Simulation summary

| crystal | symmetry | case | theory | remark | result | experiment |
|---|---|---|---|---|---|---|
| LaB6 (lanthanum hexaboride) | Pm-3m, no. 221 | in the CaB6 lattice | LDA | - | mean density of states in a window of roughly ±0.2 eV centred on EF 0.131 states/eV per atom | - |
| ZrGeO4 (zirconium orthogermanate) | Cmmm, no. 65 | +3% [100] uniaxial strain | PBEsol | without LO-TO splitting | highest-frequency Γ mode without LO–TO splitting 762 1/cm | unstrained ZrGeO4 (I41/a): highest zone-centre phonon 802 cm⁻¹ (powder, Raman spectroscopy) |
| VNbSe4 | Cmmm, no. 65 | - | LDA | doubtful: it includes the strain energy of another functional's geometry | E_f -0.62 eV atom⁻¹ | - |
| Mg6Se5Te | P3m1, no. 156 | - | PBE | - | static dielectric constant ε0 7.6 | - |